DFT results

With DFT (r2SCAN), we obtain for the manganese hafnium nitride MnHfN2 [P6_3mc, no. 186] a compression modulus of 184 GPa.
Calculations on BaGeO3 [P63/mmc] with DFT (r2SCAN) yield a D_calc of 6.08 g/cm^3 and an energy of cohesion of 5.28 eV atom⁻¹. Experimentally, BaGeO3 (hexagonal) has a density of 4.73 g/cm³.
Calculations on the cobalt gallium fluoride Co2GaF7 [C2/c, no. 15] with r2SCAN+U yield a D_calc of 4.62 g/cm^3 and an energy relative to competing phases of 30 meV/atom.
Calculations on Ti2NbSb [P42/mmc] with DFT (r2SCAN) yield an atomic volume of 18.0 Å3/atom.
With DFT (r2SCAN), we obtain for intermetallic HfNbMn4 [P6_3mc, no. 186] an atomic volume of 15.3 Å3/atom.
Calculations on AlPO4 [Pnma] with DFT (r2SCAN) yield an electronic contribution to the dielectric constant from r2SCAN of 1.93. As measured, AlPO4 (P3221) has an electronic permittivity of 2.32 (in the basal plane, optical value quoted from Weber's handbook).
With DFT (r2SCAN), we obtain for InAlSi2S6 [P1] an atomic volume of 23.0 Å3/atom.
Calculations on the zirconium tantalum boride ZrTa3B6 [Amm2, no. 38] with DFT (r2SCAN) yield a D_calc of 11.30 g/cm^3, an energy relative to competing phases of 16 meV/atom, an energy of cohesion of 7.52 eV atom⁻¹ and an electronic DOS g(EF) of 0.23 per eV per atom.